## CaCu5-type LaNi5 (P6/mmm)
optB88-vdW results
cell volume per atom: 14 Å3/atom
experiment: volume = 14.46 Å³/atom (diffraction)

## PtNiGeSi (Pmn21), (100) surface, 7.1 Å film
DFT-PBEsol results
work function Φ: 4.8 eV

## alpha-GeTe (R3m)
DFT-PBE results
unit-cell edge length a: 4.224 Å
c lattice constant: 10.91 Å
mass density: 5.918 g/cc
average nearest-neighbor distance ⟨dNN⟩: 2.848 Å
avg. distance from Te to its 3 NNs: 2.848 Å
experiment: a = 4.164, c = 10.69 Å (rhombohedral, 298 K, hexagonal axes), density = 6.14 g/cm³

## Ba2HF3 (R3m), point defect O(F) (site 3 of 3), 1 of 12 replaced
DFT-PBEsol results
ΔE_sub: 4.0 eV

## CsCl-type IrGa, point defect C(i) (q = 0), 32-atom simulation cell, Ir-rich chemical potentials
DFT (LDA) results
remark: doubtful: it includes the strain energy of another functional's geometry
formation energy E_f: 4.2 eV

## aragonite-type lanthanum borate(0 1 0), t_film = 7.6 Å
DFT-PBEsol results
average nearest-neighbor distance ⟨dNN⟩: 1.568 Å
distance between the top and bottom atomic planes of the slab: 7.234 Å
shortest nearest-neighbor distance: 1.342 Å

## Sn3Se2S4 (P-1), sheet, 2L
HSE06@PBE results
electron affinity (EA): 5.0 eV

## In3PAsSb(1 0 0) (Imm2), t_film = 6.6 Å
DFT-PBE results
average nearest-neighbor distance ⟨dNN⟩: 2.666 Å
distance between the top and bottom atomic planes of the slab: 5.248 Å
shortest nearest-neighbor distance: 2.588 Å

## ZnWO4 (zinc tungstate) (C2/c), sheet, 3L
r2SCAN+rVV10 results
E_vac − E_VBM: 7.9 eV

## CoPtGeSi(1 0 0) (P21), t_film = 9.6 Å
DFT-PBE results
surface energy γ: 0.7 J m⁻²

## Si2Te3S (C2)
DFT-PBE results
enthalpy of formation: -0.2 eV/atom

## Sb4P3Cl3 (Pm)
PBE+D3(BJ) results
enthalpy of formation: -0.2 eV/atom

## C15 HfFe2, point defect Pt(Fe), 1 of 16 replaced
DFT (r2SCAN) results
remark: doubtful: it includes the strain energy of another functional's geometry
ΔE_sub: -1.3 eV

## GeSi2C2Sn (P3m1), point defect Al(Ge), 1 of 4 replaced
DFT-PBE results
unit-cell edge length a: 3.489 Å
c lattice constant: 8.962 Å
mean distance between the dopant and its 3 nearest neighbours: 2.346 Å
relative change in volume per atom: -0.314 %

## In2TeSe (Cm), sheet, 2 layers
rev-vdW-DF2 results
effective mass of electrons: 0.13 m_0

## Pd2TeS3(0 0 1) (P21), t_film = 18.6 Å
DFT-PBE results
remark: doubtful: the cells may differ in a second way, such as a distortion that only some of them made, so their differences needn't come from the stated change
electronic DOS in a window of about ±0.2 eV centered on the Fermi energy: 0.359 states/eV per atom

## LiGaSe2 (LGSe) (I-42d)
MACE-MPA-0 (machine-learned potential) results
enthalpy of formation: -0.9 eV/atom

## Bi5SbTe6 (P3m1), neutral Bi vacancy (site 2 of 5), 36-atom cell
optB88-vdW results
largest atomic spin magnetic moment: 0.107 μ_B

## Ag2CuAl2(0 0 1) (Immm), t_film = 20.4 Å
AM05 results
surface energy γ: 1.5 J m⁻²

## RhPt2 (P-3m1), Au substituting for Rh, under +1.5% of biaxial strain in the (0001) plane ({111} on the underlying cubic axes), 1 in 9
vdW-DF results
remark: doubtful: it includes the strain energy of another functional's geometry
ΔE_sub: 0.5 eV

## quartz-type germania(0001), t_film = 9.6 Å
DFT (r2SCAN) results
remark: doubtful: it includes the strain energy of another functional's geometry
surface energy γ: 0.6 J m⁻²

## β-manganese pyrovanadate(1 1 0) (C2/m), t_film = 10.2 Å
PBE+U results
largest atomic spin magnetic moment: 4.633 μ_B

## BiSb3Se6, sheet
TPSS results
electron affinity (EA): 4.9 eV

## Al2SeS (P63mc), sheet, 1 ML
optB88-vdW results
cleaving energy: 0.3 J m⁻²

## Cr2TaNbO8 (C222)
DFT-PBE results
cell volume per atom: 12 Å3/atom

## MgCd4HgSe6 (Cm)
AM05 results
enthalpy of formation: -0.6 eV/atom

## HfZrV4H8 (I-4)
PET-OMat-S (machine-learned potential) results
Voigt–Reuss–Hill shear modulus: 61.57 GPa
E_Hill: 163.7 GPa
max. Γ phonon freq. (computed cell): 1428 cm-1
formation energy referenced to the I41/a phases of HfV2H4 and ZrV2H4: -0.286 meV/atom
Poisson's ratio νH in the Hill approximation: 0.329
speed of sound (longitudinal, polycrystalline): 5.925 km s⁻¹

## W2Mo2SSe7 (Cm), point defect v(Mo) (q = 0) (site 1 of 2), 24-site supercell, all Δμ = 0 relative to the elemental phases
PBE+D3(BJ) results
formation energy E_f: 5.1 eV

## ZnCdSn2O6 (R3)
PBE+D3(BJ) results
bulk modulus: 139 GPa

## Janus SnSSe (P3m1), sheet, 2L
DFT (LDA) results
calculated direct band gap: 1.105 eV

## GeIn2Te4 (R3m), point defect Br(Te) (next to 3 Ge and 3 In), dopant: Br, 25%
DFT (LDA) results
electronic DOS in a window of about ±0.4 eV centered on the Fermi energy: 0.333 states/eV per atom

## W2Se3Te (P3m1), point defect Mo(W) (next to 3 Se and 3 Te), 1 of 8 replaced
HSE06@PBE results
calculated widest gap in the density of states around EF: 1.283 eV
calculated gap between the highest occupied and lowest unoccupied levels: 1.283 eV